{"compound": "B6N5As", "space_group": "P-62m", "method": "GFN1-xTB (tight binding)", "bulk modulus [GPa]": 129}
{"compound": "ordered In1.5Al0.5O3", "space_group": "R3", "method": "PBE", "remark": "without LO-TO splitting", "highest zone-center phonon [cm⁻¹]": 607}
{"compound": "anatase TiO2", "space_group": "I41/amd", "system": "-1% biaxial strain in the (001) plane", "expt.": "unstrained TiO2 (anatase, I41/amd): highest zone-centre phonon = 639 cm⁻¹ (powder, Raman)", "method": "PBEsol", "remark": "without LO-TO splitting", "highest zone-center phonon [cm⁻¹]": 645}
{"compound": "Mn3Zn5O8", "space_group": "Cm", "method": "PBE+U", "volume [Å³ per atom]": 13.0}
{"compound": "As3N5", "space_group": "Imm2", "system": "+2.4% biaxial (100) strain at constant perpendicular cell length", "method": "PBE0@PBE", "calculated band gap [eV]": 2.98}
{"compound": "GaSb", "expt.": "Knoop hardness = 4.4 GPa, longitudinal speed of sound = 4.3 km/s, transverse speed of sound = 2.52 km/s, Debye temperature = 274 K (zincblende, 200 K, calorimetric)", "method": "PBE", "remark": "doubtful", "Vickers hardness (empirical estimate) [GPa]": 4.067, "longitudinal speed of sound in a polycrystal [km/s]": 3.903, "transverse speed of sound in a polycrystal [km/s]": 2.255, "elastic Debye temperature [K]": 239.8}
{"compound": "SnZr2O6", "space_group": "C2", "method": "LDA", "remark": "doubtful", "hole mass (harmonic mean over directions) [m_e]": 4.667}
{"compound": "CrReO6", "space_group": "P4/mmm", "system": "at a pressure of 5 GPa", "method": "PBE", "remark": "doubtful", "shortest distance from Cr to its first shell of neighbours [Å]": 1.840, "longest distance from Cr to its first shell of neighbours [Å]": 1.842}
{"compound": "ordered Hf0.5Zr0.5O2", "space_group": "R-3m", "method": "SevenNet-l3i5 (machine-learned potential)", "volume [Å³ per atom]": 11.1}
{"compound": "ordered NiSi0.25Ge0.75", "space_group": "Cm", "system": "uniaxial strain ∥ [100]: -1.6%", "method": "PBEsol", "longest distance from Si to its first shell of neighbours [Å]": 2.385, "mean transverse strain [%]": 0.438}
{"compound": "GeBi4Te7", "space_group": "P-3m1", "system": "(0001)-plane biaxial strain: +3%", "expt.": "unstrained GeBi4Te7 (layered, alternating Bi2Te3 quintuple and GeBi2Te4 septuple layers, PbBi4Te7 type, P-3m1): band gap = 0.17 eV (single crystal, 23 K, ARPES)", "method": "LDA (VWN)", "calculated band gap [eV]": 0.22}
{"compound": "Co2Ag3Ru", "space_group": "P2/m", "method": "PET-OMat-S (machine-learned potential)", "lowest optical phonon at the zone centre (negative if imaginary) [cm⁻¹]": 55.10}